{"compound": "BaCuSF", "space_group": "P4/nmm", "method": "HSE06", "theoretical E_g [eV]": 2.83, "expt.": "band gap = 3.2 eV (298 K, bulk sample, undoped)"}
{"compound": "KPb₂Cl₅", "space_group": "P2₁/c", "method": "r²SCANh", "remark": "it relaxed far from the starting structure", "theoretical E_g [eV]": 4.70, "expt.": "band gap = 4.79 eV (monoclinic)"}
{"compound": "Ca2AlTaO6", "space_group": "P21/c", "method": "B3LYP", "theoretical E_g [eV]": 6.15}
{"compound": "Heusler Ru2TiSn", "space_group": "Fm-3m", "method": "HSEsol", "theoretical E_g [eV]": 0.65}
{"compound": "perovskite YTiO₃", "method": "r²SCANh", "theoretical E_g [eV]": 1.40, "expt.": "band gap = 1.0 eV (Mott gap, approximate)"}
{"compound": "KAg₂SbS₃", "space_group": "P1̄", "system": "on the r2SCAN structure", "method": "HISS", "theoretical E_g [eV]": 2.95}
{"compound": "Bi₂ZnB₂O₇", "space_group": "Pba2", "method": "BLYP", "theoretical E_g [eV]": 2.63, "expt.": "Bi2ZnB2O7 (phase not stated): band gap = 3.03 eV"}
{"compound": "cubic CsCaCl₃", "method": "r²SCAN+D4", "theoretical E_g [eV]": 6.14}
{"compound": "HgCl", "space_group": "I4/mmm", "system": "on the r2SCAN+rVV10 structure", "method": "DD-RSH-CAM with spin-orbit coupling", "theoretical E_g [eV]": 4.01, "expt.": "band gap = 3.5 eV"}
{"compound": "chalcopyrite CuInSe₂", "space_group": "I4̄2d", "method": "HSE06", "theoretical E_g [eV]": 0.83, "expt.": "band gap = 0.99 eV (chalcopyrite)"}
{"compound": "Ba4Ga4SnSe12", "space_group": "P-421c", "system": "on the r2SCAN+rVV10 structure", "method": "DD-RSH-CAM with spin-orbit coupling", "theoretical E_g [eV]": 2.82, "expt.": "band gap = 2.16 eV (tetragonal)"}
{"compound": "orthorhombic YFeO3", "space_group": "Pnma", "method": "HSE06", "theoretical E_g [eV]": 3.65, "expt.": "band gap = 2.58 eV"}
{"compound": "ZrSeS", "space_group": "P3m1", "system": "on the r2SCAN+rVV10 structure", "method": "QSGW with the vertex", "theoretical E_g [eV]": 1.58, "expt.": "ZrSeS (P-3m1): band gap = 1.46 eV (single crystal, n-type, approximate)"}
{"compound": "rock-salt CeN", "method": "r²SCAN0", "theoretical E_g [eV]": 1.63, "expt.": "band gap = 0 eV (a metal, no gap)"}
{"compound": "LiInS₂", "space_group": "Pna2₁", "method": "MS2", "theoretical E_g [eV]": 2.66, "expt.": "band gap = 3.57 eV (orthorhombic wurtzite-type (beta-NaFeO2 type), single crystal, 300 K, optical absorption edge)"}
{"compound": "manganosite (MnO)", "method": "HSE06", "theoretical E_g [eV]": 2.94, "expt.": "band gap = 3.6 eV (manganosite)"}